r2SCAN gives Ba4V2O9 in P6_3/m, hexagonal a magnetization M of 0.00 Bohr magnetons per atom.
Tersoff (force field) gives alpha-quartz SiO2 an average volume per atom of 13.7 Å³/atom. In experiments on SiO2 (P3221), the volume is 12.56 Å³/atom (diffraction).
r2SCAN gives Y3TiO6 in P-62m, hexagonal (+0.75% biaxial strain in the (0001) plane) an average volume per atom of 17.3 Å³/atom.
optB88-vdW predicts that CdZnCl4 in C2/m, monoclinic (+1.2% biaxial strain in the (100) plane) has a theoretical minimum direct band gap of 3.737 eV.
RPBE gives SnSSe in R3m a D(E) averaged from about 0.2 eV below to about 0.2 eV above EF of 0.316 states/eV per atom and an average Fermi velocity of 5.431 10⁵ m/s.
PBE+D4 gives InAlSb2 in P-4m2 (+1.6% uniaxial strain along [001]) a theoretical minimum direct band gap of 0.462 eV.
PBE predicts that NiAs-type NiTe has an average volume per atom of 18.6 Å³/atom. As measured, NiTe (P63/mmc) has a volume of 18.15 Å³/atom (diffraction).
MACE-MPA-0 (machine-learned potential) gives La2ScTiO6 in P4/mmm, tetragonal a Hill-averaged shear modulus GH of 86.69 GPa, a Hill Young's modulus EH of 224.2 GPa, a stiffness matrix element C11 of 290.0 GPa, a stiffness matrix element C12 of 139.2 GPa, a stiffness matrix element C13 of 110.1 GPa and a stiffness matrix element C33 of 326.5 GPa.
PBEsol predicts that Zr5Al2C3 in R-3m (-0.5% biaxial strain in the (0001) plane) has an εzz (z normal to the (0001) plane) of 0.281 %.
PBE predicts that SnSi3C2Ge2 in Cm has a D(E) averaged from about 0.2 eV below to about 0.2 eV above EF of 0.099 states/eV per atom.
MACE-MPA-0 (machine-learned potential) predicts that Ba2ZrHfO6 in P4/mmm, tetragonal has a formation energy from the elements of -3.45 eV per atom.
PBE gives Ga3AsSb2 in I-4m2 an average volume per atom of 27.9 Å³/atom.
PBE0@PBE gives In2SeS in P-6m2, hexagonal (-0.75% biaxial strain in the (0001) plane) a theoretical band gap Eg of 2.00 eV.
r²SCANh gives MgGeO3 ilmenite a theoretical band gap Eg of 5.27 eV. Experimentally, MgGeO3 (Pbca) has an optical gap of 5.68 eV (polycrystal, 295 K, diffuse reflectance).
optB88-vdW predicts that TaW in R-3m, rhombohedral has a D(E) averaged from about 0.2 eV below to about 0.2 eV above EF of 1.139 states/eV per atom and an average Fermi velocity of 4.943 10⁵ m/s.
PBEsol gives HfTaSi2 in R-3m (+1% uniaxial strain along [11-20]) an average volume per atom of 17.6 Å³/atom.